First-principles data

formula; symmetry; system; functional; remark; result; expt.
rhombohedral Mg2InSbO6; R3, rhombohedral; -; PET-OMat-S (machine-learned potential); -; lowest optical phonon at the zone centre (negative if imaginary) 156.7 cm⁻¹; -
trigonal Mo4W5; P-3m1, trigonal; +3% shear, axes [1-100] and [0001]; HISS+SOC; -; calculated band gap 0.00 eV; -
AlIn3; P63/mmc; -; HSE; -; volume 24.5 Å³ per atom; -
Sn3Si7; R3m; -; r²SCAN; -; volume 24.2 Å³ per atom; -
orthorhombic NaLiO; Cmmm, orthorhombic; -; GGA-PBEsol; -; highest zone-centre vibration of the computed cell 617.3 cm⁻¹; -
rhombohedral KMg4Sb3; R-3m, rhombohedral; -; GW (G0W0 from r²SCAN); -; calculated smallest direct gap 1.811 eV; -
tetragonal TiSiC2; P-4m2, tetragonal; under 1.5 GPa pressure; HSE; -; calculated smallest direct gap 1.542 eV; -
monoclinic SrAsH; P21/m, monoclinic; -; rSCAN; -; calculated band gap 0.85 eV; -
Li2YBiTe4; P2/m; -; vdW-DF-C09; -; calculated band gap 1.32 eV; -
monoclinic Sr2SBr2; C2/m, monoclinic; -; r²SCAN+rVV10; -; volume 32.4 Å³ per atom; -
tetragonal Cs2NaAsBrCl5; I4mm, tetragonal; -; HSE; -; "highest zone-centre vibration of the computed cell 261.4 cm⁻¹; energy of mixing from Cs2NaAsBr6 and Cs2NaAsCl6 in the Fm-3m structure 3.016 meV/atom"; -
Ti2NbSi2; P4/mbm; -1.5% uniaxial strain along [110]; r²SCAN+SOC; -; "density of states within about 0.2 eV of the Fermi level 0.447 states/eV per atom; energy relative to the unstrained cell 3.059 meV/atom; uniaxial stress, positive in tension -4.326 GPa"; -
cubic HfAuIn; F-43m, cubic; -; DFT-LDA; -; "hole mass (harmonic mean over directions) 0.537 m_e; shear modulus (Hill average) 62.17 GPa; Young's modulus (Hill average) 163.1 GPa; elastic constant C11 209.8 GPa; elastic constant C12 111.9 GPa"; -
Pt3S4O2; R3; -; DFT-LDA; doubtful: it relaxed to a cell whose proportions differ from the given one's by over 8%; volume 14.6 Å³ per atom; -
rhombohedral CoCuAl4; R-3m, rhombohedral; same cell size and shape as PtCuAl4; DFT-LDA; -; density of states within about 0.2 eV of the Fermi level 0.503 states/eV per atom; -
monoclinic BeZn2CdSeTe3; Pm, monoclinic; -; GGA-PBEsol; -; "hole mass (harmonic mean over directions) 0.225 m_e; shear modulus (Hill average) 23.87 GPa; Young's modulus (Hill average) 62.20 GPa; highest zone-centre vibration of the computed cell 466.8 cm⁻¹; energy of mixing from BeZn3SeTe3 and BeCd3SeTe3 in the Amm2 structure 13.16 meV/atom; Poisson's ratio (Hill average) 0.303"; -
γ-TiCu; P4/nmm; +4.5% shear strain between [100] and [001]; GGA-PBEsol; -; lowest optical phonon at the zone centre (negative if imaginary) 171.1 cm⁻¹; -
monoclinic NaLi2Ta3O6; Cm, monoclinic; -; PET-OMAD-S (machine-learned potential); without LO-TO splitting; highest zone-center phonon frequency 629 cm⁻¹; -
antifluorite Li2Te; Fm-3m; -1.5% biaxial strain in the (001) plane; rev-vdW-DF2; -; volume 22.3 Å³ per atom; unstrained Li2Te (Fm-3m): volume = 22.93 Å³/atom (diffraction)
CaSnSeO6; P312; -; r²SCAN+rVV10; -; hole mass (harmonic mean over directions) 3.820 m_e; -
monoclinic Cd3ZnS3Se; Pm, monoclinic; -; MACE-MPA-0 (machine-learned potential); -; bulk modulus 50 GPa; -
tetragonal K2ZnSiTe4; I-42m, tetragonal; -; GGA-PBEsol; -; "elastic constant C33 57.86 GPa; elastic constant C44 10.19 GPa; highest zone-centre vibration of the computed cell 345.4 cm⁻¹; Poisson's ratio (Hill average) 0.257; longitudinal speed of sound in a polycrystal 2.826 km/s; transverse speed of sound in a polycrystal 1.615 km/s"; -
TiCuAl6; Cmmm; -; PET-OMAD-S (machine-learned potential); -; lowest optical phonon at the zone centre (negative if imaginary) 39.31 cm⁻¹; -
tetragonal Cs2ThBr5I; I4mm, tetragonal; -; r²SCAN+D3(BJ); -; "mean electronic relative permittivity 3.128; long-wavelength refractive index (mean over directions) 1.768; birefringence (extraordinary less ordinary index) 0.023"; -